{"compound": "thiospinel CoRh2S4", "space_group": "Fd-3m", "system": "(211) surface", "method": "r²SCAN+rVV10", "surface energy [J/m^2]": 1.5}
{"compound": "ordered Mg0.125Zn0.875O", "space_group": "F-43m", "system": "(211)-oriented surface", "method": "r²SCAN", "surface energy [J/m^2]": 1.6}
{"compound": "ferberite (iron tungstate)", "method": "Meep, on r²SCAN with the gap of HSE06", "wire-grid polarisation extinction ratio for 193 nm light [dB]": 35.8, "TM transmittance of the wire-grid polarizer at 193 nm [%]": 23}
{"compound": "PtGeS", "space_group": "Pca21", "system": "temperature: 300", "method": "Boltzmann equation in the hybrid HSE06", "average lattice thermal conductivity at 300 K (HSE06) [W/m-K]": 27.5, "LTC in the most thermally resistive direction at 300 K from the phonon Boltzmann equation at the HSE06 level [W/m-K]": 23.35, "HSE06 Boltzmann-transport lattice thermal conductivity anisotropy (highest/lowest direction) at 300 K": 1.34, "mode-averaged relative phonon linewidth ⟨Γ/ω⟩ (HSE06 + BTE, 300 K) [%]": 0.25, "relative coherence contribution to the lattice thermal conductivity at 300 K (BTE, HSE06) [%]": 0.18}
{"compound": "V2Mn5Co2Al3", "space_group": "Immm", "system": "(110) surface", "method": "r²SCAN", "WF [eV]": 4.1}
{"compound": "AuMg5Ca", "space_group": "Cmcm", "system": "spin-orbit: if heavy", "method": "the bands' velocities (r²SCAN, with PBEsol's spin-orbit correction)", "ħω_p (r²SCAN) [eV]": 4.80}
{"compound": "Mg2Ga2C5N10", "space_group": "P1", "method": "r²SCANh, of the electrons alone, at long wavelengths", "birefringence δ": 0.433, "optical index n": 1.776}
{"compound": "monoclinic fergusonite lutetium niobate", "system": "(010)-oriented surface", "method": "r²SCAN", "ionization potential (IP) [eV]": 7.9}
{"compound": "cesium tungstate (Cs2WO4)", "space_group": "Pnma", "method": "r²SCAN", "ΔH_f [eV per atom]": -2.4}
{"compound": "MgSi2O5", "space_group": "Cmme", "method": "r²SCAN", "optical dielectric constant": 2.19, "lowest optical phonon frequency at Γ [1/cm]": 30, "ω_max(Γ) with LO–TO splitting [1/cm]": 1221}
{"compound": "Hg2Pt", "space_group": "P4/mmm", "method": "PBEsol", "mean atomic volume [Å³ per atom]": 22, "measured": "volume = 21.33 Å³/atom (diffraction)"}
{"compound": "GaNi", "space_group": "P6/mmm", "system": "spin-orbit: if heavy", "method": "r²SCAN", "electron-phonon resistivity at 300 K along the direction of highest conductivity [μΩ cm]": 2.84, "ratio of the resistivity along the least conductive direction to that along the most conductive": 8.93, "phonon-limited resistivity at 77 K from the Ziman formula (r2SCAN, including any spin-orbit correction) [μΩ cm]": 0.98, "r2SCAN phonon-limited temperature coefficient of resistivity α at 300 K with any correction for spin-orbit coupling [% per K]": 0.369, "Drude momentum relaxation time of electrons at 300 K in r2SCAN, with any spin-orbit coupling correction included [fs]": 22.3, "Drude plasma energy at the r2SCAN level, with any correction for the spin-orbit interaction [eV]": 5.61}
{"compound": "VNi7O8", "space_group": "Fm-3m", "method": "r²SCAN+U", "maximum on-site magnetic moment [Bohr magnetons]": 2.27, "magnetisation μ_0M [T]": 0.39, "FM stabilisation energy against the most favourable competing order [meV per magnetic atom]": -79}
{"compound": "orthorhombic perovskite strontium stannate", "space_group": "Pnma", "system": "gap: G0W0", "method": "MPB, on r²SCAN with the gap of G₀W₀@r²SCAN", "short-wavelength limit of anomalous group-velocity dispersion in a waveguide [nm]": 613}
{"compound": "In2ZnAs2Br2", "space_group": "Pmn2_1", "method": "r²SCAN", "ΔH_f [eV per atom]": -0.6}
{"compound": "ordered K0.5Li0.5Si", "space_group": "I4_1/acd", "method": "HSE06", "calculated E_g [eV]": 2.0}